According to r²SCAN, BaNiZnAl2 (I4mm) has a lowest optical phonon at the zone centre (negative if imaginary) of 97.28 cm⁻¹.

At the PET-OMat-S (machine-learned potential) level, CuTa₂ (#140) shows a volume of 16.1 Å³/atom.

According to HSE, Cu4SiP (R-3m) has a density of states within about 0.2 eV of the Fermi level of 0.307 states/eV per atom, a shear modulus (Hill average) of 37.71 GPa, a Young's modulus (Hill average) of 102.0 GPa, an elastic constant C11 of 166.7 GPa, an elastic constant C12 of 94.01 GPa and an elastic constant C13 of 83.66 GPa.

According to HSE, 1T-PdSe₂ (-2% [0001] uniaxial strain) (remark: without LO-TO splitting) has a highest zone-center phonon frequency of 246 cm-1. Measurements on unstrained PdSe2 (orthorhombic puckered pentagonal layered, Pbca) find a highest zone-centre phonon of 271.5 cm⁻¹ (300 K, Raman).